Simulation summary

Within HSE06, Ga2MoRh3 (P4/mmm, No. 123) is found to have a density of electronic states g(E) within roughly 0.2 eV on either side of the Fermi level of 0.285 states/eV per atom.
Within BLYP, CrIrTa2 (P4/mmm, No. 123) (-3.6% (001) biaxial strain) is found to have a lowest q = 0 optical phonon frequency ν_opt (minus sign if imaginary) of 93.12 1/cm.
When HgSe (F-43m) is measured, the volume is 27.98 Å³/atom (diffraction). Within HSE06+D3, cinnabar-type HgSe is found to have an average volume per atom of 27 Å3/atom.
GaO2SSb (P4mm, No. 99) was studied in HSE06, where its calculated bandgap equals 1.8 eV.
Within HSE06, ordered In0.25Ga0.75P (Pm, No. 6) (at 3 GPa) (remark: without LO-TO splitting) is found to have an ω_max(Γ) of 404 1/cm.
zinc-blende CdSe (-3% (110) biaxial strain) was studied in HSE06, where its lowest q = 0 optical phonon frequency ν_opt (minus sign if imaginary) equals 168.7 1/cm.
TaNb3B4 (Cm) was studied in r2SCAN, where its ΔHf equals -0.9 eV per atom.
CuNbTaW (P4mm, No. 99) was studied in r2SCAN+SOC, where its calculated bandgap equals 0.0 eV.